First-principles data

PBE+D3 run on Sb₄S₄BrI₃ in Pm, No. 6, uniaxially strained by +0.5% along [001] finished: mean electron effective mass = 0.34 electron masses
HSE06@PBE run on SrI2 in Pnma, +0.75% uniaxial strain along [100] finished: calculated smallest direct gap = 4.702 eV
LDA run on Sr₂H₂ClBr in P4mm, No. 99, uniaxially strained by -1.6% along [100] finished: calculated smallest direct gap = 3.671 eV
PBE+U run on Sr3ScVO6 in C2/c finished: net magnetic moment = 0.18 μB per atom
PBEsol run on Ge₃N₄ in I-43d, No. 220 (remark: without LO-TO splitting) finished: highest zone-center phonon frequency = 836 cm⁻¹ [expt.: Ge3N4 (Fd-3m): highest zone-centre phonon = 854 cm⁻¹ (polycrystal, Raman)]
GW (G0W0 from PBEsol) run on FeAs₂ in Pnnm, No. 58 finished: calculated band gap = 0.42 eV [expt.: band gap = 0.2 eV (marcasite/loellingite type, 300 to 550 K, thermal gap, from slope Eg/2kT, resistivity vs temperature)]
PBE0@PBE run on CaC2-type BaO₂ finished: calculated smallest direct gap = 4.721 eV
PBE run on Fe₂Rh₃B₂C₂ in P6₃/mmc, No. 194 finished: net magnetic moment = 0.00 μB per atom
PET-OMat-S (machine-learned potential) run on MnFeCo3Ni3 in P4mm finished: formation energy = -0.04 eV per atom
GFN1-xTB (tight binding) run on zinc-blende AlAs in F-43m, No. 216, +0.5% equibiaxial strain in (001) (remark: without LO-TO splitting) finished: highest zone-center phonon frequency = 336 cm⁻¹ [expt.: unstrained AlAs (zinc blende, F-43m): highest zone-centre phonon = 363 cm⁻¹ (Raman)]
r2SCAN run on BiTiO3 in Pm-3m, at 8 GPa finished: density of states within about 0.2 eV of the Fermi level = 0.449 states/eV per atom
PBEsol run on TaZnB₄ in Pmmm, No. 47, using the TaAlB₄ cell parameters finished: density of states at the Fermi level = 0.174 states/eV per atom
PBE run on GeSc₂SeTe₃ in Imm2, No. 44, uniaxially strained by -0.8% along [010] finished: energy relative to the unstrained cell = 0.659 meV/atom, uniaxial stress, positive in tension = -0.949 GPa
revPBE run on FeNi₂O₄ in Fd-3m, No. 227, -1.5% equibiaxial strain in (001) (remark: doubtful) finished: density of states within about 0.4 eV of the Fermi level = 0.746 states/eV per atom
MACE-MPA-0+D3(BJ) (machine-learned potential) run on wurtzite MgO in P6₃mc, No. 186, uniaxially strained by -2.4% along [1-100], zero transverse strain (remark: without LO-TO splitting) finished: highest zone-center phonon frequency = 550 cm⁻¹ [expt.: unstrained MgO (rocksalt, Fm-3m): highest zone-centre phonon = 401 cm⁻¹ (powder, IR absorption)]
PBEsol run on Co2NiMn in I4/mmm, on the lattice of Co2NiAl finished: net magnetic moment = 1.18 μB per atom
PBEsol run on Sr₆N₂PSb in P4/mmm, No. 123 finished: elastic constant C33 = 119.3 GPa, elastic constant C44 = 35.32 GPa
PBE run on CrGeAs in Pbca, No. 61 finished: lattice constant a = 6.538 Å, lattice constant b = 6.618 Å, lattice constant c = 9.745 Å
PBEsol run on AlGaMgO₄ in R3m, No. 160 finished: calculated smallest direct gap = 2.928 eV
SevenNet-l3i5 (machine-learned potential) run on Ti₃WCo₈ in R3m, No. 160 finished: lowest optical phonon at the zone centre (negative if imaginary) = 29.99 cm⁻¹
PBEsol0 run on 4H-SiC in P6₃mc, No. 186 finished: calculated band gap = 3.86 eV [expt.: band gap = 3.1 eV (4H, 298 K)]
PBEsol run on L10 VIr, (001)-plane biaxial strain: +1.5%, cell clamped out of plane finished: density of states within about 0.2 eV of the Fermi level = 1.117 states/eV per atom, mean Fermi velocity = 4.266 10⁵ m/s, mean in-plane stress, positive in tension = 9.253 GPa
r2SCAN run on GaAl₂As₃ in Cc, No. 9 finished: hole mass (harmonic mean over directions) = 0.223 m_e
PET-OMat-S (machine-learned potential) run on Ga₄PAs₂Sb in Pm, No. 6 finished: lowest optical phonon at the zone centre (negative if imaginary) = 47.70 cm⁻¹